Simulation summary

ScTaO4 [I-4m2] was studied in r2SCAN meta-GGA, where its pressure coefficient dν/dP of the highest optical mode at Γ equals 2.73 cm⁻¹ per GPa, its mode Grüneisen parameter of the highest-frequency zone-center phonon equals 0.69, its pressure-induced shift rate of the highest-frequency Raman peak equals 2.73 cm⁻¹ per GPa, its min. mode Gruneisen parameter at Γ (wavenumbers over 50 cm⁻¹) equals -1.84, its bulk modulus under hydrostatic pressure equals 173 GPa and its maximum zone-center phonon frequency without the nonanalytic correction equals 685 cm⁻¹. Within r2SCAN meta-GGA, CsB3O5 [Fdd2] is found to have a net spin moment of 0.00 μB per atom. orthorhombic Mn₂BiAgO₆ [Imma, no. 74] was studied in DFT (PBE), where its D_calc equals 7.19 g/cm3, its formation energy with respect to competing phases equals 121 meV atom⁻¹, its cohesive energy equals 4.37 eV per atom and its DOS at the Fermi level equals 0.39 per eV per atom. GdNb3WC5 [R3m] was studied in r2SCAN meta-GGA, where its largest atom-resolved magnetic moment equals 6.90 Bohr magnetons, its saturation magnetisation μ_0M_s equals 0.68 T, its absolute spin polarisation at the Fermi level equals 6 % and its ferromagnetic stabilization energy relative to the lowest competing magnetic order equals 1 meV per magnetic atom. Within r2SCAN meta-GGA, CrFe2Ge3 [Cmmm] is found to have a largest atom-resolved magnetic moment of 2.09 Bohr magnetons, a saturation magnetisation μ_0M_s of 0.74 T, an absolute spin polarisation at the Fermi level of 12 % and a ferromagnetic stabilization energy relative to the lowest competing magnetic order of 16 meV per magnetic atom. orthorhombic N₂H₈S₄ [P2₁2₁2, no. 18] was studied in r²SCAN+rVV10, where its mean atomic volume equals 14.3 Å³ per atom. Li3FeSe2I2 [P-4m2] was studied in HSE06 hybrid DFT, where its enthalpy of formation equals -1.07 eV per atom. cubic Au₂O [Fd3̄m, no. 227] (no spin) was studied in DFT (PBE), where its enthalpy of formation equals 0.23 eV per atom. Within r²SCAN linear response, mean field, cubic NiNaH₃ [Pm3̄m, no. 221] is found to have a T_N^MFA (linear response) of 1049 K. Hf6Rh3Au4Sn7 [R3] was studied in r2SCAN meta-GGA, where its enthalpy of formation equals -0.55 eV per atom. Within r2SCAN meta-GGA, LiPdO2 [C2/m] is found to have an enthalpy of formation of -1.07 eV per atom. Within DFT (PBE), double perovskite OsScBa₂O₆ is found to have a mean atomic volume of 13.8 Å³ per atom. Within r2SCAN meta-GGA, rhombohedral K₃OCl [R3̄, no. 148] is found to have a net spin moment of 0.00 μB per atom. monoclinic AuCsS₃ [P2₁/m, no. 11] was studied in r²SCAN+rVV10, where its shear modulus μ equals 8 GPa and its Young's modulus of elasticity equals 21 GPa. Tl2In4O7 [P-3] was studied in r²SCAN+rVV10, where its shear modulus μ equals 36 GPa and its Young's modulus of elasticity equals 95 GPa. orthorhombic MnO₂H [Pmn2₁, no. 31] was studied in r²SCAN+rVV10, where its ferromagnetic stabilization energy relative to the lowest competing magnetic order equals -65.7 meV per magnetic atom. orthorhombic Rb₇Br₉ [Pccm, no. 49] was studied in r²SCAN+rVV10, where its D_calc equals 3.41 g/cm3, its formation energy with respect to competing phases equals 20 meV atom⁻¹ and its cohesive energy equals 2.93 eV per atom. monoclinic Pb₂TlKS₃ [Pm, no. 6] was studied in r2SCAN meta-GGA, where its D_calc equals 5.86 g/cm3 and its cohesive energy equals 3.24 eV per atom. CsBrO4 [I41/amd] was studied in HSE06 hybrid DFT, where its calculated bandgap energy equals 5.61 eV. Within HSE06 hybrid DFT, orthorhombic Hf₂SrBaTe₆ [Pmn2₁, no. 31] is found to have a calculated smallest direct band-gap energy E_g,dir of 0.95 eV. Within HSE06 hybrid DFT, monoclinic NbAuI₆ [Cc, no. 9] is found to have a calculated smallest direct band-gap energy E_g,dir of 1.14 eV. Within r2SCAN meta-GGA, triclinic Ca₂RuC₄N₄ [P1̄, no. 2] is found to have an enthalpy of formation of -0.46 eV per atom. monoclinic LiK₂SbS₃ [Cc, no. 9] was studied in DFT (PBE), where its mean atomic volume equals 28.6 Å³ per atom. Within r²SCAN+U+rVV10, orthorhombic FeBr₂ [Pnnm, no. 58] is found to have a mean atomic volume of 24.9 Å³ per atom. When FeBr2 (P-3m1) is measured, the volume is 25.63 Å³/atom (293 K, diffraction). Within r2SCAN meta-GGA, orthorhombic TiAg₂BaSe₄ [I222, no. 23] is found to have a net spin moment of 0.00 μB per atom. trigonal CrTmTeO₆ [P3̄1c, no. 163] was studied in r²SCAN+rVV10, where its D_calc equals 6.94 g/cm3 and its formation energy with respect to competing phases equals -3 meV atom⁻¹. infinite-layer CuCaO₂ was studied in r²SCAN+rVV10, where its net spin moment equals 0.00 μB per atom. hexagonal Sn₃Ti₂Sc₃ [P6₃/mcm, no. 193] was studied in DFT (PBE), where its enthalpy of formation equals -0.57 eV per atom. monoclinic MnF₂·2H₂O [C2/m, no. 12] was studied in r²SCAN+rVV10, where its net spin moment equals 0.00 μB per atom. Within r²SCAN+D4, monoclinic S₄I [C2/c, no. 15] is found to have a net spin moment of 0.00 μB per atom. Within r²SCAN+rVV10, Fe(OH)Cl [P-3m1] is found to have a D_calc of 3.34 g/cm3, a formation energy with respect to competing phases of 114 meV atom⁻¹ and a cohesive energy of 3.95 eV per atom. β-Ni₂P₂O₇ was studied in r²SCAN+U, where its shear modulus μ equals 68 GPa and its Young's modulus of elasticity equals 178 GPa.